First-principles data

ordered Sc0.5In0.25Al0.25N in R-3m, no. 166 was studied in MS1, where its electron band mass equals 0.55 m_e.

Sc2S2O6ClF in Pm, no. 6 was studied in DFT-r2SCAN, where its formation energy from the elements equals -2.41 eV per atom.

When unstrained TiS3 (P21/m) is measured, the volume is 18.12 Å³/atom (293 K, diffraction). titanium trisulphide (TiS3) in Cmcm, no. 63 (-0.75% equibiaxial strain in (010)) was studied in GFN1-xTB (tight binding) (remark: doubtful: it relaxed to a cell whose proportions differ from the given one's by over 8%), where its atomic volume equals 16.0 A^3/atom.

Within DFT-r2SCAN, diindium selenide (In2Se) in P-3m1, no. 164 (under biaxial strain of -1.5% in the (11-20) plane, other dimensions fixed) (remark: without LO-TO splitting) is found to have a highest-frequency Γ mode without LO–TO splitting of 132 cm^-1.

Zn2SeTe in R-3m was studied in PET-MAD-S 1.6 (machine-learned potential) (remark: without LO-TO splitting), where its highest-frequency Γ mode without LO–TO splitting equals 166 cm^-1.

Within DFT-PBEsol, NbAl5 intermetallic in R-3c, no. 167 is found to have a lowest ω_opt(Γ) (< 0 if imaginary) of 136.1 cm^-1, a phonon contribution to the basal-plane electrical resistivity at 300 K of 15.67 μΩ cm, a c-axis resistivity due to electron-phonon scattering at 300 K of 12.42 μΩ cm, a λe-ph of 0.177 and a mean free path of electrons at 300 K of 17.14 nm.

ordered ThSi0.5Ge0.5Se in Immm, no. 71 was studied in TPSS (remark: doubtful: it includes the strain energy of another functional's geometry), where its E_mix (ref. ThSiSe and ThGeSe, both I4/mmm) equals 2.948 meV per atom.

Within DFT-PBEsol, ordered Ba0.5Sr0.25Ca0.25Te in P2/m, no. 10 is found to have an incompressibility of 35 GPa.